Computed values

molybdenum diphosphide (MoP2) (C2/m) (pressure: 9 GPa) was studied in PBEsol, where its lowest zone-center optical phonon frequency (negative if imaginary) equals 190.9 cm⁻¹.

Ta5W (P4/mmm) was studied in SevenNet-l3i5 (machine-learned potential) (remark: without LO-TO splitting), where its top zone-centre optical mode equals 170 cm⁻¹.

sodium tetrathiotantalate (Na3TaS4) (P-43m) was studied in PBEsol, where its Voigt-Reuss-Hill Poisson ratio ν_VRH equals 0.308, its longitudinal sound velocity v_l (polycrystalline) equals 2.718 km s⁻¹, its S-wave velocity of the polycrystalline material equals 1.431 km s⁻¹ and its elastic-constant Debye temperature T_D equals 138.6 K.

NbWAl (Fmm2) was studied in PBEsol, where its electronic DOS in a window of about ±0.2 eV centered on the Fermi energy equals 0.500 states/eV per atom, its VRH shear modulus G equals 93.63 GPa, its polycrystalline Young's modulus (Hill) equals 241.5 GPa, its Voigt-Reuss-Hill Poisson ratio ν_VRH equals 0.290, its longitudinal sound velocity v_l (polycrystalline) equals 5.529 km s⁻¹ and its S-wave velocity of the polycrystalline material equals 3.007 km s⁻¹.

Within r2SCAN, CaAuSb (P6_3mc) (+1.2% [1-100] uniaxial strain) is found to have a V/N of 25 Å3/atom. Experiment gives unstrained CaAuSb (P63/mmc) a volume of 23.85 Å³/atom (diffraction).

MgCd2SeSTe (Cm) was studied in PBEsol (remark: doubtful), where its direction-averaged optical dielectric constant equals 6.580 and its n_avg (long-wavelength limit, mean over directions) equals 2.565.

Within r2SCAN, Pt7Ni2 (P-31m) is found to have an electronic DOS in a window of about ±0.2 eV centered on the Fermi energy of 0.872 states/eV per atom, a spin polarisation in the vicinity of the Fermi level of -27.27 % and a maximum site-projected spin moment of 1.226 Bohr magnetons.

Ca2BiTaO6 (R-3) was studied in SevenNet-0 (machine-learned potential), where its VRH shear modulus G equals 55.38 GPa, its polycrystalline Young's modulus (Hill) equals 145.0 GPa, its C11 equals 228.5 GPa, its C12 equals 114.1 GPa, its C13 equals 79.28 GPa and its C33 equals 166.3 GPa.

Within PET-MAD-S 1.6 (machine-learned potential), Cd6S3Se2Te (C2/m) is found to have a formation enthalpy of -0.6 eV/atom.

PdAl2 (Fm-3m) was studied in PET-OMAD-S (machine-learned potential), where its V/N equals 17 Å3/atom.

BeCN2 (I-4m2) was studied in WC, where its m_e* equals 0.74 m₀.

GaAl2N3 (P6_3mc) (pressure: 4 GPa) was studied in PBEsol, where its V/N equals 11 Å3/atom.

Within PBEsol, K2Li2Cd2Se3S (C2) is found to have a m_e* of 0.19 m₀.

TaNb (Fd-3m) was studied in r2SCAN (remark: without LO-TO splitting), where its top zone-centre optical mode equals 202 cm⁻¹.

V2MoRu (P4/mmm) was studied in PBEsol, where its electronic DOS in a window of about ±0.2 eV centered on the Fermi energy equals 0.515 states/eV per atom, its average v_F equals 4.472 10⁵ m/s, its VRH shear modulus G equals 121.0 GPa, its polycrystalline Young's modulus (Hill) equals 314.7 GPa, its C11 equals 415.3 GPa and its C12 equals 216.9 GPa.

Sr2MgP2 (Cmc2_1) was studied in evGW@r2SCAN, where its calculated band gap E_g equals 2.3 eV.